Computed values

HSE06 predicts that Cs$_4$RbAgO$_2$Se (space group P4/mmm) has a theoretical minimum direct band gap of 2.286 eV.
GLLB-SC gives the strontium yttrium selenide SrY$_2$Se$_4$ (space group P2/m) a theoretical minimum direct band gap of 2.948 eV.
B3PW91 predicts that the calcium lanthanum hafnium oxide CaLa$_2$HfO$_6$ (space group P$\bar{6}$m2) has a theoretical minimum direct band gap of 2.171 eV and a median photon energy hν for optical transitions of 10.37 eV.
PBEsol gives Mg2Zn3SSe4 (space group R3m) (+3% biaxial strain in the (10-10) plane, other dimensions held) a theoretical minimum direct band gap of 1.214 eV.
DD-r2SCANH gives I$_2$Br (space group C2) (+1% strain along [100], no Poisson relaxation) (remark: doubtful: differences from other cells or methods may come from unequal k-meshes, smearings or other settings) a theoretical minimum direct band gap of 2.518 eV.
HSE06 predicts that Rb2K2Zn2SnSi (space group Amm2) has a theoretical minimum direct band gap of 1.001 eV.
rVV10 predicts that MoS2 (space group P-6m2) (+3% biaxial strain in the (0001) plane, other dimensions held) has a theoretical minimum direct band gap of 1.454 eV.
GW (G0W0@HSE06) gives lakargiite (calcium zirconate) (pressure: 8 GPa) a theoretical minimum direct band gap of 6.449 eV.
r2SCANh predicts that Hf$_4$TiS$_5$Se$_5$ (space group P3m1) ((0001) biaxial strain, ε = +2%) has a theoretical minimum direct band gap of 0.943 eV.
B3LYP predicts that PbCd$_3$SeTe$_3$ (space group Pmm2) has a theoretical minimum direct band gap of 2.602 eV.
DD-PBE0 gives Mg$_2$ZnBN$_3$ (space group P6$_3$/mmc) ((0001) biaxial strain, ε = -1.5%) a theoretical minimum direct band gap of 2.494 eV.
r2SCAN+rVV10 predicts that the tin platinum selenide Sn$_2$PtSe$_6$ (space group P$\bar{3}$m1) (in the Sn$_2$PtS$_6$ lattice) (remark: doubtful: the gap is so narrow that the bands may be crossed or inverted) has a theoretical minimum direct band gap of 1.142 eV.
TPSSh predicts that scheelite-type barium tungstate (space group I4$_1$/a) has a theoretical minimum direct band gap of 5.870 eV.
GW (G0W0@r2SCAN) predicts that rock-salt potassium bromide has a theoretical minimum direct band gap of 7.363 eV. In experiments on it, the band gap is 7.4 eV.
HSE12 gives the rubidium lead sulfide Rb$_2$PbS$_2$ (space group Ibam) a theoretical minimum direct band gap of 2.410 eV.
HSE06 gives Cd$_2$Mg$_5$S$_4$Se$_3$ (space group R3m) a theoretical minimum direct band gap of 2.371 eV.